DFT results

At the r2SCAN+rVV10 level, PdSeS (Pc) shows a theoretical Eg (direct) of 0.92 eV. Experiment gives PdSeS (alloy, Pbca) a band gap of 0.65 eV. According to r2SCAN meta-GGA, O-phase Ti2NbAl has an E_f of -0.30 eV atom⁻¹. According to r2SCAN+rVV10, HfZr2Se4S2 (P-3m1) has an atomic volume of 24.5 Å^3/atom. At the r2SCAN meta-GGA level, CaBe3O4 (P-62c) shows a theoretical density of 2.80 g/cc, an E_hull (compound itself excluded from the hull) of 78 meV atom⁻¹ and an E_coh of 6.07 eV atom⁻¹. At the r2SCANh level, BaAl4S7 (Cmm2) shows a theoretical Eg (direct) of 3.63 eV and a theoretical density of 2.90 g/cc. At the r2SCAN meta-GGA level, Ti5CAs3 (P63/mcm) shows a theoretical density of 6.19 g/cc, an E_hull (compound itself excluded from the hull) of 34 meV atom⁻¹, an E_coh of 5.41 eV atom⁻¹ and an electronic density of states at the Fermi level N(EF) of 0.74 per eV per atom. According to r2SCAN+rVV10, Ba3H3O (P-31m) has a magnetic moment of 0.14 μB per atom. At the r2SCAN meta-GGA level, TlAgTe2 (I-42d) shows an atomic volume of 35.3 Å^3/atom. As measured, TlAgTe2 (I-4m2) has a volume of 29.23 Å³/atom (diffraction). At the HSE06 hybrid DFT level, RbSbSe3 (C2/m) shows a theoretical Eg (direct) of 1.85 eV. According to r2SCAN meta-GGA, K2B2S3O13 (P1) has a theoretical density of 2.30 g/cc, an E_hull (compound itself excluded from the hull) of 28 meV atom⁻¹ and an E_coh of 4.87 eV atom⁻¹. At the r2SCAN+rVV10 level, LiScS2 (R-3m) shows a theoretical density of 2.72 g/cc, an E_hull (compound itself excluded from the hull) of -90 meV atom⁻¹ and an E_coh of 5.04 eV atom⁻¹. At the r2SCAN meta-GGA level, CsFeTiO4 (Pmma) shows a magnetic moment of 0.00 μB per atom. At the r2SCAN+U level, Li2Mn3O2F4 (P-4m2) shows an E_f of -2.57 eV atom⁻¹. At the r2SCAN meta-GGA level, K2NiF4-type Rb2MgF4 shows an optical dielectric constant calculated with r2SCAN of 2.08. According to HSE06 hybrid DFT, Cs2CrSiN4 (F-43m) has a theoretical VBM–CBM gap of 1.62 eV. According to r2SCAN meta-GGA, Sr4AuN2I (R-3m) has an atomic volume of 25.7 Å^3/atom.